Calculated properties

SrPd2SiAs (I4mm, no. 107)
functional: rev-vdW-DF2
volume: 19.3 Å³/atom

LaHfNbO6 (P-31c), +1% biaxial strain in the (0001) plane
functional: r2SCAN meta-GGA
volume: 14.4 Å³/atom

B4NAs2Sb (I-42m), at 0.5 GPa
functional: PET-OMAD-S+D3(BJ) (machine-learned potential)
volume: 11.8 Å³/atom

AgIn2 (Fm-3m, no. 225)
functional: BEEF-vdW
volume: 26.7 Å³/atom
lab value: AgIn2 (I4/mcm): volume = 22.17 Å³/atom (diffraction)

Bi4Se2S (R-3m, no. 166), P = 1.5 GPa
functional: rVV10
volume: 29.9 Å³/atom

Rb2ZrF4Cl2 (C2/m, no. 12)
functional: TM
volume: 21.2 Å³/atom

Mg3Cd2HgSe6 (P3m1)
functional: DFT-LDA
volume: 26.9 Å³/atom

Mg2GaSi (Amm2, no. 38), uniaxial [100] strain of -2.25%
functional: r2SCAN meta-GGA
volume: 18.9 Å³/atom